Within HSE, tetragonal CaAu3Si (I4mm, No. 107) (remark: doubtful: it relaxed to a cell whose proportions differ from the given one's by over 8%) is found to have a volume per atom of 20.6 Å^3/atom.
rutile GeO2 (P42/mnm) was studied in PBEsol+D3(BJ), where its volume per atom equals 9.4 Å^3/atom. Measurements on it find a volume of 9.23 Å³/atom (diffraction).
Within DFT-LDA, tetragonal Mg4SiSn (P4/mmm, No. 123) is found to have a volume per atom of 22.9 Å^3/atom.
Within PET-OMAD-S (machine-learned potential), trigonal CaScAu2Ga2 (P-3m1, No. 164) (under an applied pressure of 4 GPa) is found to have a volume per atom of 18.7 Å^3/atom.
Within rev-vdW-DF2, massicot (PbO) is found to have a volume per atom of 19.4 Å^3/atom. When PbO (Pbcm) is measured, the volume is 19.22 Å³/atom (diffraction).
trigonal Ga4B2As3Sb3 (P3m1, No. 156) (biaxially strained by +1% in the (0001) plane) was studied in MACE-MPA-0 (machine-learned potential), where its volume per atom equals 23.4 Å^3/atom.
Within DFT-LDA, tetragonal ScRu2GeP (I4mm, No. 107) is found to have a volume per atom of 15.2 Å^3/atom.
tetragonal Ir2Ni2GeSi (P4mm, No. 99) was studied in r²SCAN, where its volume per atom equals 12.7 Å^3/atom.
Within SevenNet-0+D3(BJ) (machine-learned potential), ZnIn2ZrN4 (I-4) is found to have a volume per atom of 14.8 Å^3/atom.
Within PET-OMAD-S (machine-learned potential), orthorhombic Al2AsSb (Pmn21, No. 31) is found to have a volume per atom of 25.8 Å^3/atom.
tetragonal CdGa2O4 (P-42m, No. 111) (biaxially strained by -1.2% in the (001) plane) was studied in SevenNet-0 (machine-learned potential), where its volume per atom equals 14.5 Å^3/atom.
tetragonal AgSn (P4/nmm, No. 129) was studied in AM05, where its volume per atom equals 21.1 Å^3/atom.
Within GGA-PBEsol, monoclinic KNa2PO3S (Cm, No. 8) (biaxially strained by -1% in the (001) plane) is found to have a volume per atom of 16.2 Å^3/atom.
Within PET-MAD-S 1.6 (machine-learned potential), rhombohedral Au (R-3m, No. 166) is found to have a volume per atom of 17.9 Å^3/atom. Measurements on Au (Fm-3m) find a volume of 16.96 Å³/atom (diffraction).
Within r2SCAN+rVV10, alpha-GeSe (Pnma) is found to have a volume per atom of 23.7 Å^3/atom. Measurements on it find a volume of 22.91 Å³/atom (diffraction).
Within GGA-PBEsol, monoclinic ZnB2O4 (C2/c, No. 15) is found to have a volume per atom of 8.0 Å^3/atom.
Within HSE12s, triclinic Zn4Sn3GeN8 (P1, No. 1) (under an applied pressure of 15 GPa) is found to have a volume per atom of 11.8 Å^3/atom.
B3AlNSb3 (R3m) was studied in HSE, where its volume per atom equals 16.9 Å^3/atom.
Within GGA-PBEsol, monoclinic Bi4As2Se3S (Cm, No. 8) is found to have a volume per atom of 26.3 Å^3/atom.
Within MACE-MPA-0 (machine-learned potential), rhombohedral CaLa2SiO6 (R-3, No. 148) is found to have a volume per atom of 12.6 Å^3/atom.
Within r2SCAN+SOC, CaYPt2 (C2) is found to have a volume per atom of 22.4 Å^3/atom.
Within DFT-LDA, Ca6Al3GaAs8 (P1) is found to have a volume per atom of 23.0 Å^3/atom.
Within r2SCAN+D3(BJ)-ATM, monoclinic Ca2MgN2 (C2/m, No. 12) (biaxially strained by +0.5% in the (001) plane) is found to have a volume per atom of 17.2 Å^3/atom.
rhombohedral HfZrSnS6 (R3, No. 146) (under an applied pressure of 0.5 GPa) was studied in HSE06+D3(BJ), where its volume per atom equals 21.4 Å^3/atom.